crystal, space group, system, theory, remark, result, experiment
Pt-Pd-Cu compound PtPd2Cu, "P4/mmm, #123", -, r²SCAN, -, bulk modulus 200 GPa, -
Rh-Pt compound RhPt8, "I4/mmm, #139", uniaxial strain ∥ [001]: -1.5%, HSEsol, -, density of states within about 0.2 eV of the Fermi level 1.423 states/eV per atom, -
HfTiCu, P4/nmm, -, OFR2, doubtful: it includes the strain energy of another functional's geometry, formation energy -0.13 eV per atom, -
BaCu4P2, R-3m, -, LDA, -, density of states within about 0.2 eV of the Fermi level 0.259 states/eV per atom, -
Pd-Pt-Ni compound Pd2Pt3Ni2, "I4mm, #107", -, EAM (force field), without LO-TO splitting, highest zone-center phonon frequency 262 cm⁻¹, -
C15 NbCo2, Fd-3m, "+3% uniaxial strain along [001], other dimensions held", PET-OMat-S (machine-learned potential), -, "energy relative to the unstrained cell 10.32 meV/atom; uniaxial stress, positive in tension 8.425 GPa", -
C18H12AuS12, "P-1, #2", -, rVV10, -, density of states within about 0.4 eV of the Fermi level 0.128 states/eV per atom, -
lanthanum silver sulfide LaAg5S4, "C2/m, #12", -, r²SCAN, -, hole mass (harmonic mean over directions) 0.702 m_e, -
Pu (plutonium), "P6_3/m, #176", -, PBEsol, doubtful, volume 19.1 Å³ per atom, Pu (P21/m): volume = 20.03 Å³/atom (diffraction)
BiBr3 (bismuth bromide), "P2_1/c, #14", -, vdW-DF2, -, volume 36.8 Å³ per atom, BiBr3 (C2/m): volume = 36.37 Å³/atom (diffraction)
yttrium titanium bromide YTiBr6, "Fm-3m, #225", -, SevenNet-l3i5 (machine-learned potential), -, longitudinal speed of sound in a polycrystal 3.980 km/s; transverse speed of sound in a polycrystal 2.169 km/s; elastic Debye temperature 212.1 K, -
In3PBi2, P4/mmm, -, PBEsol, -, formation energy 0.10 eV per atom, -
Fr3HCl2, "P-3m1, #164", -, r2SCAN+SOC, -, mean electron effective mass 0.44 electron masses, -
α-magnesium chloride, "R-3m, #166", -, optB88-vdW, -, bulk modulus 25 GPa, -
Ba-Ag-Ga compound BaAg2Ga, "R-3m, #166", -, vdW-DF-C09, -, bulk modulus 51 GPa, -
CuCs2Cl3Br, "I4mm, #107", -, PBEsol, -, volume 30.0 Å³ per atom, -
Y-Ni-Al-Sn compound YNiAl4Sn2, "R-3m, #166", -, PBEsol, -, density of states within about 0.2 eV of the Fermi level 0.221 states/eV per atom; shear modulus (Hill average) 42.14 GPa; Young's modulus (Hill average) 107.5 GPa; elastic constant C11 141.1 GPa; elastic constant C12 54.42 GPa; elastic constant C13 50.67 GPa, -
Fe2Na2OSe2, "I4/mmm, #139", 90° spiral magnetic order, BLYP, -, net magnetic moment 0.00 μB per atom, -
Cu3SbSe4, I-42m, -, PET-OMAD-S (machine-learned potential), -, volume 22.1 Å³ per atom, volume = 22.59 Å³/atom (diffraction)
NiLaO6Cl, "P312, #149", -, HSE06, not the ground state, shear modulus (Hill average) 58.69 GPa; Young's modulus (Hill average) 155.7 GPa; elastic constant C11 254.7 GPa; elastic constant C12 130.8 GPa; elastic constant C13 92.36 GPa; elastic constant C33 217.4 GPa, -
AgPSe, Pnma, "+1.6% biaxial strain in the (001) plane, other dimensions held", PBEsol, -, "density of states within about 0.4 eV of the Fermi level 0.172 states/eV per atom; energy relative to the unstrained cell 4.154 meV/atom; mean in-plane stress, positive in tension 1.865 GPa", -
Al4In2N3P3, "P3m1, #156", -, PBEsol, -, volume 16.6 Å³ per atom, -
Cr3NbZr2N6, P3m1, -, TASK, -, density of states within about 0.4 eV of the Fermi level 0.276 states/eV per atom; spin polarisation near the Fermi level 3.68 %; largest spin moment on one atom 2.978 μB, -
Pt-In-Sn compound Pt4In3Sn, "Fmmm, #69", fixed Pt4In3Ga cell, PET-OMAD-S (machine-learned potential), doubtful: this method may have relaxed the cell to another structure than the given one, shear modulus (Hill average) 33.57 GPa; Young's modulus (Hill average) 95.08 GPa, -